First-principles data

Crystal & Space group & measured & Functional & Result \\
\hline
Au2GeTe3 & Imm2 & - & r²SCAN & volumetric mass density 7.707 g/cc; nearest-neighbor distance averaged over all atoms 2.671 Å; unit cell dimension a 4.522 Å; b-axis lattice constant 13.13 Å; unit cell dimension c 6.165 Å; average distance from the Au site to its 4 nearest neighbors 2.718 Å \\
ScZrAu6 & P4/mmm & - & r²SCAN & volumetric mass density 14.73 g/cc; nearest-neighbor distance averaged over all atoms 2.961 Å; unit cell dimension a 5.991 Å; unit cell dimension c 4.139 Å; average distance from the Au site to its 12 nearest neighbors 2.973 Å \\
TlCdInCl$_{6}$ & P312, #149 & - & HSE06 & volumetric mass density 3.787 g/cc; nearest-neighbor distance averaged over all atoms 2.630 Å; unit cell dimension a 6.754 Å; unit cell dimension c 7.153 Å; average distance from the Cd site to its 6 nearest neighbors 2.645 Å \\
Pd9Mg2Cd & P-3m1 & - & r²SCAN & volumetric mass density 10.04 g/cc; nearest-neighbor distance averaged over all atoms 2.781 Å; unit cell dimension a 5.587 Å; unit cell dimension c 6.848 Å; average distance from the Mg site to its 12 nearest neighbors 2.790 Å \\
LaGeTaO6 & P-31c & - & r²SCAN & volumetric mass density 6.806 g/cc; nearest-neighbor distance averaged over all atoms 1.973 Å; unit cell dimension a 5.152 Å; unit cell dimension c 10.37 Å; average distance from the Ge site to its 6 nearest neighbors 1.901 Å \\
Pb$_{3}$MgSe$_{4}$ & P4/mmm, #123 & - & r²SCAN & volumetric mass density 7.218 g/cc; nearest-neighbor distance averaged over all atoms 2.872 Å; unit cell dimension a 4.293 Å; unit cell dimension c 12.01 Å; average distance from the Mg site to its 6 nearest neighbors 2.936 Å \\
TaRuFe$_{4}$ & F$\bar{4}$3m, #216 & - & PBEsol & volumetric mass density 11.68 g/cc; nearest-neighbor distance averaged over all atoms 2.465 Å; unit cell dimension a 6.599 Å; average distance from the Fe site to its 6 nearest neighbors 2.333 Å \\
LiRhF$_{6}$ & R$\bar{3}$, #148 & a = 5.02, c = 13.559 Å (299 K, synchrotron powder XRD) & r²SCAN & volumetric mass density 3.901 g/cc; nearest-neighbor distance averaged over all atoms 1.885 Å; unit cell dimension c 13.48 Å; average distance from the Li site to its 6 nearest neighbors 2.004 Å \\
InGa$_{5}$N$_{5}$As & P3m1, #156 & - & r²SCAN & volumetric mass density 6.170 g/cc; nearest-neighbor distance averaged over all atoms 2.002 Å; unit cell dimension a 3.351 Å; unit cell dimension c 16.84 Å; average distance from the N site to its 4 nearest neighbors 2.027 Å \\
AgAu$_{5}$In$_{2}$ & I4/mmm, #139 & - & r²SCAN & volumetric mass density 14.90 g/cc; nearest-neighbor distance averaged over all atoms 2.921 Å \\
digallium trisulfide & R$\bar{3}$, #148 & Ga2S3 (β): density = 3.63 g/cm³ (300 K) & r²SCAN & volumetric mass density 4.176 g/cc; nearest-neighbor distance averaged over all atoms 2.418 Å; unit cell dimension a 6.113 Å; unit cell dimension c 17.38 Å; average distance from the Ga site to its 6 nearest neighbors 2.462 Å \\
Zr$_{4}$S$_{2}$Se$_{5}$Te & P3m1, #156 & - & r2SCAN+D3(BJ) & volumetric mass density 5.174 g/cc; nearest-neighbor distance averaged over all atoms 2.664 Å; unit cell dimension a 3.776 Å; unit cell dimension c 24.73 Å; average distance from the Zr site to its 6 nearest neighbors 2.685 Å \\
Pb2MgSnTe4 & R-3m & - & r²SCAN & volumetric mass density 6.899 g/cc; nearest-neighbor distance averaged over all atoms 3.141 Å; unit cell dimension a 4.486 Å; unit cell dimension c 44.25 Å; average distance from the Mg site to its 6 nearest neighbors 3.041 Å \\
NaCaSb & F$\bar{4}$3m, #216 & - & r²SCAN & volumetric mass density 3.071 g/cc; nearest-neighbor distance averaged over all atoms 3.190 Å; unit cell dimension a 7.366 Å; average distance from the Sb site to its 8 nearest neighbors 3.190 Å \\
Pd$_{4}$Se$_{7}$S & P3m1, #156 & - & r2SCAN+D3(BJ) & volumetric mass density 7.189 g/cc; nearest-neighbor distance averaged over all atoms 2.477 Å; unit cell dimension a 7.448 Å; unit cell dimension c 4.858 Å; average distance d$_{avg}$ from Se to the 3 nearest atoms 2.519 Å; average distance d$_{avg}$ from S to the 3 nearest atoms 2.412 Å \\
Ag2LaCu & F-43m & - & r²SCAN & volumetric mass density 8.163 g/cc; nearest-neighbor distance averaged over all atoms 3.023 Å; unit cell dimension a 6.982 Å; average distance from the Ag site to its 8 nearest neighbors 3.023 Å \\
HfSc$_{3}$Ni$_{2}$ & Fmm2, #42 & - & r²SCAN & volumetric mass density 6.379 g/cc; nearest-neighbor distance averaged over all atoms 2.690 Å; unit cell dimension a 5.563 Å; b-axis lattice constant 8.782 Å; unit cell dimension c 9.180 Å; average distance from the Ni site to its 10 nearest neighbors 2.732 Å \\
LiNbS$_{3}$ & Amm2, #38 & - & PBEsol & volumetric mass density 2.875 g/cc; nearest-neighbor distance averaged over all atoms 2.293 Å; unit cell dimension a 4.546 Å; b-axis lattice constant 6.664 Å; unit cell dimension c 7.473 Å; average distance from the Li site to its 11 nearest neighbors 3.374 Å \\
Al6N2P2SbAs & P1 & - & r²SCAN & volumetric mass density 3.468 g/cc; nearest-neighbor distance averaged over all atoms 2.098 Å; unit cell dimension a 6.349 Å; b-axis lattice constant 6.352 Å; unit cell dimension c 6.458 Å; Al-site bond distance averaged over the first neighbor shell 2.143 Å \\
Cd$_{2}$Sn$_{2}$NAs$_{3}$ & C2, #5 & - & PBEsol & volumetric mass density 6.040 g/cc; nearest-neighbor distance averaged over all atoms 2.337 Å; unit cell dimension a 12.51 Å; b-axis lattice constant 5.914 Å; unit cell dimension c 5.781 Å; β (conventional cell) 115.6 degrees \\
LiScBr$_{4}$ & P2/m, #10 & - & HSE06+D3 & volumetric mass density 3.681 g/cc; nearest-neighbor distance averaged over all atoms 2.641 Å; unit cell dimension a 6.769 Å; b-axis lattice constant 3.874 Å; unit cell dimension c 6.713 Å; β (conventional cell) 107.8 degrees \\
Ir3Ge & I4/mcm & - & r²SCAN & volumetric mass density 18.89 g/cc; nearest-neighbor distance averaged over all atoms 2.519 Å; unit cell dimension a 5.283 Å; unit cell dimension c 8.182 Å; average distance d$_{avg}$ from Ge to the 8 nearest atoms 2.560 Å \\
BaAu2SnTe4 & I222 & - & r²SCAN & volumetric mass density 6.760 g/cc; nearest-neighbor distance averaged over all atoms 2.763 Å; unit cell dimension a 7.384 Å; b-axis lattice constant 8.647 Å; unit cell dimension c 8.928 Å; average distance from the Sn site to its 4 nearest neighbors 2.786 Å \\
LaCuAl$_{6}$ & P4/mmm, #123 & - & r²SCAN & volumetric mass density 3.947 g/cc; nearest-neighbor distance averaged over all atoms 2.634 Å; unit cell dimension a 4.338 Å; unit cell dimension c 8.145 Å; average distance from the Cu site to its 8 nearest neighbors 2.546 Å \\